compound, space group, method, modulus of rigidity (G) [GPa], E [GPa], Poisson's ratio ν, volumetric mass density [g/cc], bulk modulus under hydrostatic loading [GPa], universal anisotropy, measured
Cu2MgSiS4, Pmn21, DFT-r2SCAN, 31.2, 82.9, 0.33, 3.43, 79.8, 0.18, "density 3.392 g/cm³ (orthorhombic, from X-ray cell)"
Sc3NiIr2Sn3, P-62m, DFT-r2SCAN, 71.5, 183, 0.28, 9.52, 132, 0.45, -
Ni2TaIn, Fm-3m, DFT-r2SCAN, 63.5, 172, 0.35, 11.9, 194, 1.6, -
C6O2F4, P21/c, r2SCAN+rVV10, 5.7, 15.0, 0.33, 2.17, 14.8, 2.0, -
TiPd3Au2, Cmmm, DFT-r2SCAN, 63.7, 171, 0.34, 13.4, 177, 0.55, -
fcc Pt, -, DFT-r2SCAN, 50.3, 142, 0.41, 21.2, 272, 0.06, "shear modulus 64.2 GPa (pure, drawn), Young's modulus 170 GPa (fcc, 293 K), Poisson's ratio 0.38 (fcc), density 21450 kg/m³ (cubic, 293 K), bulk modulus 277 GPa (equation of state from compression to 100 GPa)"
La3Zn2In4, C2/m, DFT-r2SCAN, 36.5, 90.4, 0.24, 6.89, 55.4, 1.0, -
TaCrSi4, C2/m, DFT-r2SCAN, 144, 347, 0.21, 7.28, 196, 1.6, -
Ti3Ru2, P4/mmm, DFT-r2SCAN, 97.7, 250, 0.28, 7.69, 190, 0.27, -
Hf3Sn2S8, C2/m, DFT-r2SCAN, 19.5, 47.7, 0.23, 5.28, 22.5, 2.1, -
Nb2VFe3, R-3m, DFT-r2SCAN, 82.8, 217, 0.31, 8.07, 189, 0.36, -
Sr3Ag2Ge4, C2/m, DFT-r2SCAN, 30.7, 77.0, 0.25, 5.54, 49.8, 0.33, -